revPBE predicts that SiPb [Fm3̄m, no. 225] (remark: without LO-TO splitting) has a maximum zone-center phonon frequency (no LO-TO splitting) of 169 1/cm.
SevenNet-0+D3(BJ) (machine-learned potential) predicts that Cu₂O [Pn3̄m, no. 224] (-1.2% isotropic strain within the (111) plane) (remark: without LO-TO splitting) has a maximum zone-center phonon frequency (no LO-TO splitting) of 626 1/cm. Experiment gives unstrained Cu2O (cuprite, Pn-3m) a highest zone-centre phonon of 605 cm⁻¹ (single crystal, infrared reflectance with Kramers-Kronig transformation).
MACE-MPA-0 (machine-learned potential) predicts that BaSrRuTiO6 [F-43m] (remark: without LO-TO splitting) has a maximum zone-center phonon frequency (no LO-TO splitting) of 719 1/cm.
GGA-PBEsol gives BaSrZr₂O₆ [R3m, no. 160] (remark: without LO-TO splitting) a maximum zone-center phonon frequency (no LO-TO splitting) of 821 1/cm.